First-principles data

tetragonal zirconium monosulfide (ZrS) (P4/nmm, tetragonal) by GGA-PBEsol -> volume 17.3 Å³ per atom; vs measured: volume 19.88 Å³/atom (diffraction)
B2 ScAg (Pm-3m, cubic), +3% [001] uniaxial strain by PET-OMAD-S (machine-learned potential) -> volume 19.4 Å³ per atom; vs measured: unstrained ScAg (Pm-3m): volume 19.86 Å³/atom (diffraction)
delta-Al3Ni2, +1% [0001] uniaxial strain by PW91 -> volume 14.0 Å³ per atom
cubic ZnHg3Te4 (P-43m, cubic) by GGA-PBE -> volume 34.9 Å³ per atom
VNbCB (P3m1) by GGA-PBEsol -> volume 10.3 Å³ per atom
diamond cubic Si (Fd-3m), at 4 GPa by GGA-PBE -> volume 19.6 Å³ per atom; vs measured: Si (Fd-3m) at ambient pressure: volume 20.02 Å³/atom (300 K, diffraction)
L12 TiPd3, +1.6% [001] uniaxial strain by GGA-PBEsol -> volume 14.5 Å³ per atom; vs measured: unstrained TiPd3 (Pm-3m): volume 13.94 Å³/atom (diffraction)
cubic Cs2LiBiCl6 (Fm-3m, cubic) by GGA-PBEsol -> volume 28.8 Å³ per atom
NaMgAs (P4/nmm), -2% biaxial strain in the (001) plane by GGA-PBEsol -> volume 22.1 Å³ per atom; vs measured: unstrained NaMgAs (P4/nmm): volume 23.18 Å³/atom (diffraction)
orthorhombic VMoN2 (Imm2, orthorhombic) by GGA-PBEsol -> volume 9.1 Å³ per atom
Na (Im-3m) by EAM (force field) -> volume 39.5 Å³ per atom; vs measured: volume 39.49 Å³/atom (293 K, diffraction)
tetragonal MoSiAs (P4/nmm, tetragonal) by PET-OMAD-S (machine-learned potential) -> volume 15.1 Å³ per atom
body-centered cubic niobium, at 4 gigapascals by GGA-PBEsol -> volume 17.1 Å³ per atom; vs measured: Nb (Im-3m) at ambient pressure: volume 18.56 Å³/atom (diffraction)
rhombohedral GaScIn2N4 (R3m, rhombohedral) by PET-OMat-S+D3(BJ) (machine-learned potential) -> volume 11.5 Å³ per atom
diamond-cubic Ge (Fd-3m), at 6 GPa by Tersoff (force field) -> volume 21.1 Å³ per atom; vs measured: Ge (Fd-3m) at ambient pressure: volume 22.63 Å³/atom (298 K, diffraction)
dolomite CaMgC2O6 (R-3) by PBE+D3 -> volume 11.1 Å³ per atom; vs measured: volume 10.67 Å³/atom (297 K, diffraction)
A7 antimony, ε_biax = -2.25% in the (10-10) plane by GGA-PBEsol -> volume 29.0 Å³ per atom; vs measured: unstrained Sb (R-3m): volume 29.96 Å³/atom (4 K, diffraction)
blue gold (AuIn2), ε_biax = -2% in the (001) plane by r²SCAN -> volume 23.3 Å³ per atom; vs measured: unstrained AuIn2 (Fm-3m): volume 22.91 Å³/atom (diffraction)
tetragonal Ga2AsN (P-4m2, tetragonal) by PET-OMAD-S (machine-learned potential) -> volume 16.4 Å³ per atom
HT-lithium cobalt oxide by GGA-PBEsol -> volume 7.9 Å³ per atom; vs measured: volume 8.06 Å³/atom (diffraction)
Lu (P63/mmc) by MACE-MPA-0 (machine-learned potential) -> volume 29.1 Å³ per atom; vs measured: volume 29.50 Å³/atom (diffraction)
M-yttrium niobate by DFT-LDA -> volume 11.7 Å³ per atom; vs measured: volume 12.36 Å³/atom (diffraction)
rock salt sodium chloride (Fm-3m, cubic) by PBE+D4 -> volume 22.8 Å³ per atom; vs measured: volume 21.99 Å³/atom (293 K, diffraction)
YGaPb (F-43m) by PET-OMAD-S (machine-learned potential) -> volume 26.8 Å³ per atom
zinc blende aluminum arsenide, -3% [110] uniaxial strain by SevenNet-l3i5 (machine-learned potential) -> volume 23.2 Å³ per atom; vs measured: unstrained AlAs (F-43m): volume 22.67 Å³/atom (diffraction)
tetragonal HfTi2N3 (I4/mmm, tetragonal) by r²SCAN -> volume 10.3 Å³ per atom
monoclinic Mg3ZnSe4 (Cm, monoclinic) by GGA-PBE -> volume 26.0 Å³ per atom
hexagonal close-packed zinc, ε_biax = -2.4% in the (0001) plane by GGA-PBEsol -> volume 14.5 Å³ per atom; vs measured: unstrained Zn (P63/mmc): volume 15.21 Å³/atom (diffraction)
lithium niobite (LiNbO2) by PET-MAD-S 1.6 (machine-learned potential) -> volume 9.6 Å³ per atom; vs measured: volume 9.66 Å³/atom (diffraction)
wurtzite cadmium selenide (P6_3mc, hexagonal), at 1 gigapascals by PET-OMAD-S (machine-learned potential) -> volume 27.6 Å³ per atom; vs measured: CdSe (P63mc) at ambient pressure: volume 28.05 Å³/atom (diffraction)
Pb2Si (Fm-3m) by SCAN -> volume 28.8 Å³ per atom
rhombohedral SnSi7 (R3m, rhombohedral) by GFN1-xTB (tight binding) -> volume 23.0 Å³ per atom